Computed values

* ordered AlSe$_{0.5}$S$_{0.5}$, $\mathrm{As_{S}}$ in a sheet, substituted fraction x = 1/8: HSE06@PBE electron affinity χ 5.00 eV
* ordered NaCl$_{0.5}$Br$_{0.5}$ (R$\bar{3}$m), (11$\bar{2}$0) surface plane, 8.0 Å thick layer: HSE06@PBE electron affinity χ 1.75 eV
* rock-salt KCl (Fm$\bar{3}$m), (110) surface plane, 11.0 Å thick layer: r2SCAN electron affinity χ 0.93 eV; vs expt.: KCl (Fm-3m): electron affinity = 0.6 eV (published photoelectric threshold minus luminescence-excitation gap)
* Cd1 Cl1 S2 Sb1 (Pnma), (001) surface plane, 19.2 Å thick layer: MS2 electron affinity χ 4.53 eV